First-principles data

## RaSrBr4 (space group R-3m), Bi_Sr, substituted fraction x = 1/4
TASK results
net spin magnetisation per cell: 0.990 Bohr magnetons
largest on-site spin moment: 0.568 Bohr magnetons

## Sr2MgIn2 (100) (space group P4/mbm), 15.8-Å-thick slab
r2SCAN meta-GGA results
D(E) averaged from about 0.2 eV below to about 0.2 eV above EF: 0.735 states/eV per atom

## AuIn2Sn2Sb (11-20) (space group R-3m), 10.8-Å-thick slab
HSEsol results
remark: doubtful
D(E) averaged from about 0.2 eV below to about 0.2 eV above EF: 0.446 states/eV per atom

## ZrPdNiSn (110) (space group F-43m), 9.1-Å-thick slab
HSE06 hybrid DFT results
D(E) averaged from about 0.2 eV below to about 0.2 eV above EF: 0.458 states/eV per atom

## LiInS2 (space group Pna2_1), v_In (q = 0), 32-atom supercell
r2SCAN+rVV10 results
net spin magnetisation per cell: 1 Bohr magnetons
largest on-site spin moment: 0.400 Bohr magnetons

## Hf3Pt2PdZnIn2, film, in (010) orientation,, ~13 Å thick ({10-10} of the parent hexagonal lattice)
MS-B86bl results
D(E) averaged from about 0.2 eV below to about 0.2 eV above EF: 0.666 states/eV per atom

## Ti2TaNbC3 (space group R3m)
HSE06 hybrid DFT results
D(E) averaged from about 0.4 eV below to about 0.4 eV above EF: 0.451 states/eV per atom

## Mg3RhPt2In3 (10-10) (space group P-62m), 20.0-Å-thick slab
HSE12 results
work function Φ: 4.13 eV

## Gd2AgZn (space group P4/mmm)
DFT (PBEsol) results
a-axis length: 3.586 Å
unit-cell edge length c: 7.079 Å
density ρ: 8.899 g/cm³
mean nearest-neighbour distance: 3.077 Å
minimum atomic pair distance r_min: 3.061 Å

## NbW3SSe7 (space group Pm), Se_W (q = 0) (site 2 of 3), 24-atom supercell
r2SCAN+rVV10 results
D(E) averaged from about 0.4 eV below to about 0.4 eV above EF: 0.442 states/eV per atom

## U2N2ICl (space group P4mm)
DFT (PBEsol) results
remark: doubtful
D(E) averaged from about 0.4 eV below to about 0.4 eV above EF: 1.477 states/eV per atom
spin polarization near the Fermi level: 93.12 %

## Sc3Rh2In3 (10-10) (space group P-62m), 6.4-Å-thick slab
HISS results
work function Φ: 3.70 eV

## tetragonal GeS2 (space group I-42d)
DFT (PBEsol) results
E_form: -0.35 eV atom⁻¹
experiment: GeS2 (phase not stated): formation enthalpy -125.4 kJ/mol (298 K)

## VNi (space group Pnma)
r2SCAN meta-GGA results
a-axis length: 9.550 Å
cell length b: 3.938 Å
unit-cell edge length c: 5.000 Å

## Sc2In2AlGa2N7 (space group Cm)
HSE06 hybrid DFT results
density ρ: 6.411 g/cm³
mean nearest-neighbour distance: 2.096 Å
a-axis length: 9.895 Å
cell length b: 4.464 Å
unit-cell edge length c: 6.922 Å
interaxial angle β in the conventional cell: 98.34 deg

## TiNi4 (space group I4/m)
HSE06 hybrid DFT results
mean atomic volume: 11.3 Å³/atom

## CsLiHgSe2 (space group Cmme), Ga substituting for Hg, 1 in 6
HSE06 hybrid DFT results
theoretical largest eigenvalue gap in the neighborhood of the Fermi level: 1.785 eV
theoretical ε(lowest unoccupied) − ε(highest occupied): 0.000 eV

## Bi2Se2Te (space group R3m), sheet, 3 layers
r2SCAN+rVV10 results
remark: doubtful
E_vac − E_CBM: 4.48 eV

## RuB, film, in (11-20) orientation,, thickness t ≈ 7 Å
DFT-LDA results
work function Φ: 4.70 eV

## AgCu3Au4Sn4 (010) (space group C2/m), 13.1-Å-thick slab
HISS results
remark: doubtful: the k-mesh, or the interpolation on it, may be too coarse
work function Φ: 4.76 eV

## Nb5Ni (space group Cmmm)
HSE06 hybrid DFT results
theoretical band gap Eg: 0.00 eV

## HfRhNiSn (space group F-43m)
DFT (PBEsol) results
remark: without LO-TO splitting
highest Γ-point phonon frequency: 172 cm⁻¹

## rhombohedral BaBiO3 (11-20), 12.4-Å-thick slab
HSE06 hybrid DFT results
ionization potential: 5.43 eV

## Mg4Rh2PtAu (space group R-3m), v_Pt (q = 0), 32-atom supercell
vdW-DF-cx results
D(E) averaged from about 0.4 eV below to about 0.4 eV above EF: 0.291 states/eV per atom

## HgGa4As4S (space group R3m)
DFT (PBEsol) results
Hill shear modulus: 36.99 GPa
E_Hill: 93.78 GPa
second-order elastic constant C11: 120.4 GPa
second-order elastic constant C12: 40.01 GPa
second-order elastic constant C13: 36.40 GPa

## HfZrSn (001) (space group P4/nmm), 7.9-Å-thick slab
HSE06 hybrid DFT results
remark: doubtful: it includes the strain energy of another functional's geometry
surface energy σ: 1.14 J m⁻²

## L10 AuCu
r2SCAN meta-GGA results
a-axis length: 2.853 Å
unit-cell edge length c: 3.569 Å
experiment: a = 2.8, c = 3.67 Å (X-ray diffraction)

## AgCuAl (space group P2_1/m)
MACE-MPA-0 (machine-learned potential) results
lowest q = 0 optical phonon frequency ν_opt (minus sign if imaginary): 78.42 cm⁻¹

## AuSnSbTe3 (space group P21/m)
r2SCAN meta-GGA results
theoretical band gap Eg: 0.41 eV

## BiTeSe4 (space group P2/m), ultrathin sheet, 2-layer slab
rVV10 results
theoretical band gap Eg: 0.00 eV

## Fe6PtPdNi2 (110) (space group P4mm), 7.5-Å-thick slab
DFT (PBEsol) results
work function Φ: 4.81 eV

## Ti2GaN (11-20) (space group R3m), 4.4-Å-thick slab
DFT-LDA results
theoretical band gap Eg: 0.00 eV